Calculated properties

AgCu (P4/nmm, #129), (001) slab, thickness t = 7.2 Å; DFT-LDA; vacuum work function 4.7 eV
Ge4Mg3Te12Zn (Pm, #6); PET-OMAD-S (machine-learned potential); average volume per atom 29 Å³ per atom
BaPbSn2O6 (I-42m), Ta substituting for Sn, 1 in 6; GGA-PBE; lattice parameter along the a axis 5.882 Å; lattice constant c 8.436 Å; average of the 6 shortest interatomic distances from the doping site 2.015 Å; relative change in volume per atom 1.566 %
CSTiZr (R3m, #160); PET-MAD-S 1.6 (machine-learned potential) (remark: without LO-TO splitting); highest Γ-point phonon frequency 561 cm-1
hcp Mn (P63/mmc), (0001) surface, 16.1 Å film; r²SCAN (remark: doubtful); density of states within about 0.2 eV of the Fermi energy 1.065 states/eV per atom
Si4Ta2TiW (Pmm2, #25), molybdenum incorporated on the tantalum sublattice (Mo_Ta) (next to 6 Si, 2 Ta and 4 W), 1/8 substitution; GGA-PBE; substitution energy E_sub -0.1 eV
iron chromium sulfide (FeCr2S4) (Fd-3m, #227); r²SCAN; density of states within about 0.4 eV of the Fermi energy 0.356 states/eV per atom; spin polarisation of the electronic states near the Fermi level 96.02 %; largest on-site spin moment 3.068 Bohr magnetons; vs expt.: ordered moment 4.2 μB (powder, for Fe, neutron diffraction)
tetragonal WSi2 (I4/mmm), (001) surface, 3.9 Å film; GGA-PBE; density of states within about 0.2 eV of the Fermi energy 1.070 states/eV per atom
B2 CoFe; MEAM (force field); bulk modulus B 215 GPa; vs expt.: bulk modulus 188 GPa (300 K)
BiSSbTe2 (R3m, #160); LDA+SOC (remark: doubtful: the gap is so narrow that the bands may be inverted); hole eff. mass (directional harmonic avg.) 0.121 m0
Si2CGe (P3m1); PBE+D3(BJ) (remark: doubtful); density of states within about 0.4 eV of the Fermi energy 0.120 states/eV per atom
AlHf11N16 (P-4m2, #115); HSE (remark: doubtful: the moment doesn't fit the electron count, so bands are partly filled on this k-mesh); calculated maximum gap around the Fermi energy 1.815 eV; calculated E_gap (HOMO-LUMO) 0.000 eV; largest on-site spin moment 0.058 Bohr magnetons